Calculated properties

Task: estimate the r2SCAN meta-GGA result for ordered Sr$_{0.5}$Ca$_{0.5}$PdO$_{3}$ in Amm2 (-2.4% uniaxial strain along [010]).
Answer: calculated E$_{gap}$ 0.89 eV

Task: estimate the r2SCAN meta-GGA result for LaTaN$_{2}$O in P3$_{2}$21.
Answer: calculated E$_{gap}$ 1.65 eV
When LaTaN2O (alloy, C2/m) is measured, the band gap is 1.9 eV (optical measurement).

Task: estimate the mBEEF result for Sr$_{2}$MgH$_{6}$ in P$\bar{3}$m1 (+2% uniaxial strain along [11-20], other dimensions held).
Answer: calculated E$_{gap}$ 3.47 eV

Q: What does SOGGA11-X give for LiAlO2 in Aem2?
A: The calculated E$_{gap}$ is 7.50 eV.

Task: estimate the HSE06@PBE result for HfCl$_{4}$ in P2/c (+2% biaxial strain in the (001) plane, other dimensions held).
Answer: calculated E$_{gap}$ 5.48 eV

Task: estimate the HSE06 hybrid DFT result for SnAs$_{4}$Se$_{7}$ in P$\bar{3}$m1 (remark: doubtful).
Answer: calculated E$_{gap}$ 0.40 eV

Task: estimate the DFT (PBEsol) result for LiSb$_{3}$O$_{4}$Br$_{2}$ in Amm2 (+2% biaxial strain in the (100) plane, other dimensions held).
Answer: calculated E$_{gap}$ 1.62 eV

Q: What does r2SCAN meta-GGA give for ordered Hg$_{0.75}$Zn$_{0.25}$Te in Amm2 (remark: doubtful: so small a gap may close between the k-points)?
A: The calculated E$_{gap}$ is 0.02 eV.

Task: estimate the optB88-vdW result for Pd$_{5}$AuCu$_{8}$ in Amm2 (at 2.5 GPa).
Answer: calculated E$_{gap}$ 0.00 eV

Q: What does HSE06 hybrid DFT give for MnNi4 in I4/m?
A: The calculated E$_{gap}$ is 0.00 eV.

Task: estimate the HLE16 result for GeZrF$_{6}$ in Cmme.
Answer: calculated E$_{gap}$ 4.52 eV

Task: estimate the DD-r2SCANH result for PtS$_{2}$ in R$\bar{3}$m (at 6 GPa).
Answer: calculated E$_{gap}$ 1.40 eV
In the lab, PtS2 (P-3m1) at ambient pressure shows a band gap of 0.95 eV (layer-type structure).